Calculations on AlCr4S8 in F-43m with r²SCAN yield a first moment of the normalized aluminum partial phonon density of states of 314 cm⁻¹, a first moment of the normalized chromium partial phonon density of states of 201 cm⁻¹ and a first moment of the normalized sulfur partial phonon density of states of 256 cm⁻¹. Calculations on Au7IP10 in P-31m, No. 162 with r²SCAN yield a one-dimensional rms displacement of Au atoms at 0 K of 0.038 angstrom, a one-dimensional rms displacement of P atoms at 0 K of 0.045 angstrom and a one-dimensional rms displacement of I atoms at 0 K of 0.051 angstrom. Calculations on Sn3W(PO4)6 in R3 with r²SCAN yield a wavenumber of the most intense infrared band of 872 cm⁻¹, an IR intensity of the most intense mode of 7942 km/mol, an IR intensity summed over all modes of 35774 km/mol and an ωLO,max of 1289 cm⁻¹. Calculations on BaH2Ni3O10V2 in R-3m, No. 166 with r²SCAN+U yield a mean Ba on-site force constant of 54 N/m, a mean Ni on-site force constant of 228 N/m, a mean V on-site force constant of 766 N/m, a mean O on-site force constant of 268 N/m and a mean H on-site force constant of 234 N/m. With r²SCAN+U, we obtain for MgNiP2O7 in P-1 a highest lattice vibrational frequency of 1251 cm⁻¹, a maximum ωLO(Γ) of 1251 cm⁻¹, a centroid of the phonon DOS of 507 cm⁻¹, a Debye temp. (from avg. phonon frequency) of 972 K, a largest gap in the vibrational density of states (VDOS) of 202 cm⁻¹ and a vibrational energy at 0 K of 94.2 meV per atom. Calculations on Ba2SeF2 in I4/mmm with r²SCAN+rVV10 yield a one-dimensional rms displacement of Ba atoms at 0 K of 0.039 angstrom, a one-dimensional rms displacement of Se atoms at 0 K of 0.047 angstrom and a one-dimensional rms displacement of F atoms at 0 K of 0.065 angstrom. Calculations on BaGe3O9Sn in P-6c2, No. 188 with r²SCAN yield a maximum Pockels coefficient r_max of 0.80 pm/V, a maximum electro-optic figure of merit n³r of 4.22 pm/V and a maximum n³r/ε with ε along the applied field of 0.53 pm/V. With r²SCAN, we obtain for dipotassium pentafluoroaluminate (K2AlF5) in P4/mmm, No. 123 a one-dimensional rms displacement of K atoms at 0 K of 0.065 angstrom, a one-dimensional rms displacement of Al atoms at 0 K of 0.047 angstrom and a one-dimensional rms displacement of F atoms at 0 K of 0.068 angstrom. Calculations on Ge3S4Sr in Pm, No. 6 with r²SCAN (remark: signs depend on the cell's orientation) yield an e31 component of the piezoelectric stress tensor of -0.35 C/m², an e32 component of the piezoelectric stress tensor of 0.78 C/m², an e33 component of the piezoelectric stress tensor of 0.35 C/m² and an e35 component of the piezoelectric stress tensor of 0.02 C/m². With r²SCAN+rVV10, we obtain for CaLaAgTe2Se in Cmcm (at 300 K) a phonon thermal conductivity (κph) of 0.89 W/mK, an isotopically pure lattice thermal conductivity of 0.89 W/mK, a phonon thermal conductivity for a grain size of 100 nm of 0.74 W/mK, a lattice heat diffusivity of 0.64 mm²/s, a CV of 1.39 MJ/(m³ K) and a mode-heat-capacity-weighted average anharmonic linewidth as a percentage of frequency of 4.0. Calculations on HoPS in Pnma (at 300 K) with r²SCAN yield a phonon thermal conductivity (κph) of 6.4 W/mK, an isotopically pure lattice thermal conductivity of 6.4 W/mK, a phonon thermal conductivity for a grain size of 100 nm of 4.5 W/mK, a lattice heat diffusivity of 3.3 mm²/s, a CV of 1.91 MJ/(m³ K) and a mode-heat-capacity-weighted average anharmonic linewidth as a percentage of frequency of 0.90. With HSE06 with spin–orbit coupling, we obtain for CB electrons in barium hexafluoroplumbate(IV) (BaPbF6) in R-3, No. 148 a Seebeck coefficient (1e+18 cm⁻³ doping, 300 K) of -462 μV K⁻¹, a Seebeck coefficient (1e+19 cm⁻³ doping, 300 K) of -267 μV K⁻¹, a Seebeck coefficient (1e+20 cm⁻³ doping, 300 K) of -102 μV K⁻¹ and a Seebeck coefficient (1e+21 cm⁻³ doping, 300 K) of -25 μV K⁻¹. With r²SCAN, we obtain for ScP5 in P21/m (at 600 K) a lattice thermal conductivity (κl) along [100] of 3.9 W/mK, a κL along b of 5.3 W/mK and a lattice thermal conductivity along the c axis of 5.1 W/mK. With r²SCAN, we obtain for ordered In0.5Ga0.5AlO3 in C2/c, No. 15 an In a-axis RMS displacement at 298 K of 0.102 angstrom, a root-mean-square displacement of indium atoms along b at 298 K of 0.066 angstrom, a u_rms of In along c at 298 K of 0.057 angstrom, a Ga a-axis RMS displacement at 298 K of 0.081 angstrom, a root-mean-square displacement of gallium atoms along b at 298 K of 0.068 angstrom and a u_rms of Ga along c at 298 K of 0.060 angstrom. Calculations on HgZn3S4 in P-43m with r²SCAN with spin–orbit coupling yield a Seebeck coefficient S (undoped, DOS scattering, 900 K) of -932 μV K⁻¹. Calculations on ZnScRhO4 in Imma with r²SCAN yield a NN Zn–O separation of 1.94 angstrom, a NN Rh–O separation of 2.07 angstrom and a NN Sc–O separation of 2.09 angstrom. Calculations on cubic BaNbO3 with r²SCAN (remark: may be too low, without LO-TO splitting) yield a highest lattice vibrational frequency of 679 cm⁻¹. Calculations on Cs2LiMnO4 in Cmc21, No. 36 (at T = 300 K) with r²SCAN+U yield a median speed of the phonons responsible for heat conduction along the easiest heat-flow direction of 1.5 km s⁻¹ and a median relaxation time τ of the heat carriers in the direction of maximum thermal conductivity of 5.9 ps. Calculations on niobium oxide phosphate (NbO(PO4)) in Pna21, No. 33 (at T = 300 K) with r²SCAN yield a lattice thermal conductivity (κl) along [100] of 1.5 W/mK, a κL along b of 1.6 W/mK and a lattice thermal conductivity along the c axis of 2.4 W/mK. With r²SCAN, we obtain for Ge3Sc5 in P63/mcm, No. 193 (at T = 300 K) a frequency ω at which the normalized cumulative κL reaches 50% of 83 cm⁻¹ and a frequency ω at which the normalized cumulative κL reaches 90% of 185 cm⁻¹. With r²SCAN, we obtain for magnesium gallium oxide (MgGa2O4) in R3m, No. 160 an ωLO,max of 729 cm⁻¹. With r²SCAN+rVV10, we obtain for Br4I3Nb3Se in P3m1, No. 156 (at T = 600 K) a frequency ω at which the normalized cumulative κL reaches 50% of 30 cm⁻¹ and a frequency ω at which the normalized cumulative κL reaches 90% of 71 cm⁻¹. Experiment gives NdAl3(BO3)4 (R32) a refractive index of 1.79 (huntite, in the basal plane) and a refractive index of 1.72 (huntite, along c). Calculations on NdAl3(BO3)4 in R32 with r²SCAN yield a refractive index n⊥ for polarisation normal to c of 1.793 and a n (E ∥ c) of 1.718. As measured, ZrNCl (R-3m) has a highest zone-centre phonon of 601 cm⁻¹ (Raman scattering). Calculations on beta-zirconium chloronitride with r²SCAN+rVV10 (remark: without LO-TO splitting) yield a highest optical phonon frequency at Γ of 625 cm⁻¹.